SnZrSrBaO6 (Pmmm), 1/1 superlattice by PBE → energy of formation -2.75 eV/atom
Ag2AlInTe4 (silver aluminum indium telluride) (I-4), 1/1 superlattice by MACE-MPA-0 (machine-learned potential) → energy of formation -0.36 eV/atom
zinc-blende AlAs (F-43m) by PBE+D3(BJ) → energy of formation -0.41 eV/atom; vs expt.: formation enthalpy -29 kcal/mol
MgGeAsP (I212121), 1/1 superlattice by r2SCAN → energy of formation -0.38 eV/atom
AgAuNi2Pd2Sn2 (P3m1), 1 + 1 superlattice by PET-OMat-S (machine-learned potential) → energy of formation -0.04 eV/atom
SnCsClIBr (P4/mmm), 1/1 superlattice by r2SCAN → energy of formation -1.40 eV/atom
PbSb2Te4, 2D slab by MACE-MPA-0 (machine-learned potential) (remark: doubtful: it includes the strain energy of another functional's geometry) → energy of formation -0.22 eV/atom
PbSnSeS (P4/mmm) by r2SCAN → energy of formation -0.53 eV/atom
Hg2Cd2SeSTe2 (Pmm2), 1/1 superlattice by PET-OMat-S (machine-learned potential) → energy of formation -0.33 eV/atom
TaWSi2C4 (I-4), 1 + 1 superlattice by LDA (remark: doubtful: it includes the strain energy of another functional's geometry) → energy of formation 0.30 eV/atom
β-caesium chloride by r2SCAN → energy of formation -2.25 eV/atom; vs expt.: CsCl (Pm-3m): formation enthalpy -443.1 kJ/mol (298.15 K, evaluated thermochemical data)
indium(II) telluride, 2D slab by PBEsol+D3 → energy of formation -0.20 eV/atom
Ga2AlAs3 (P3m1) by PBEsol → energy of formation -0.35 eV/atom
Ge2SnSiO8 (P1), 2/2 superlattice by PBE (remark: doubtful: it includes the strain energy of another functional's geometry) → energy of formation -1.79 eV/atom
Al2Tl2SSe3 (P3m1) by r2SCAN+D4 (remark: doubtful: it includes the strain energy of another functional's geometry) → energy of formation -0.54 eV/atom
FeCoNi intermetallic (P3m1) by PBEsol → energy of formation 0.04 eV/atom
SrEuTl4 (P-6m2), 1 + 1 superlattice by LAK (remark: doubtful: it includes the strain energy of another functional's geometry) → energy of formation -0.16 eV/atom
cubic BaZrO3 (Pm-3m) by PBEsol (remark: doubtful: it includes the strain energy of another functional's geometry) → energy of formation -3.39 eV/atom; vs expt.: formation enthalpy -3.689 eV/atom (298 K, Barin's thermochemical tables)
ordered MgS0.5Te0.5 (R3m) by SevenNet-0 (machine-learned potential) → energy of formation -1.10 eV/atom
Li2ClBr (Pmc21) by rSCAN (remark: doubtful: it includes the strain energy of another functional's geometry) → energy of formation -1.96 eV/atom
HfZrW2C2 (hafnium zirconium tungsten carbide) (P3m1), 2/2 superlattice by PBE (remark: doubtful: it includes the strain energy of another functional's geometry) → energy of formation -0.41 eV/atom
HgZnSTe (P3m1) by PBEsol+D3 (remark: doubtful: it includes the strain energy of another functional's geometry) → energy of formation -0.35 eV/atom
CoNiPtCu3 intermetallic (P3m1), 1/1 superlattice by MACE-MPA-0 (machine-learned potential) → energy of formation 0.01 eV/atom
VAlSe2S2 (P2/m), 2/2 superlattice by PBE+D3(BJ) → energy of formation -0.75 eV/atom
NbTaAsP (Pmm2), 1/1 superlattice by PET-OMat-S (machine-learned potential) → energy of formation -0.77 eV/atom
NiPdSi2 (nickel palladium silicide) (P21/m) by r2SCAN+rVV10 (remark: doubtful: it includes the strain energy of another functional's geometry) → energy of formation -0.48 eV/atom
vanadium(IV) sulfide, 2D slab by r2SCAN (remark: doubtful: it includes the strain energy of another functional's geometry) → energy of formation -1.04 eV/atom
ordered CdTe0.5Se0.5 (P3m1) by PBE+D3(BJ) → energy of formation -0.43 eV/atom
Fe2Co2NiPd (P3m1), 1 + 1 superlattice by PBEsol → energy of formation 0.10 eV/atom
RbAgY2F8 (P2/m), 1 + 1 superlattice by PBEsol → energy of formation -3.37 eV/atom
Pt2SrBaAsP (P-3m1), 2/2 superlattice by PET-OMat-S (machine-learned potential) → energy of formation -1.01 eV/atom
InAlPBr (Pm), 2/2 superlattice by PBEsol → energy of formation -0.27 eV/atom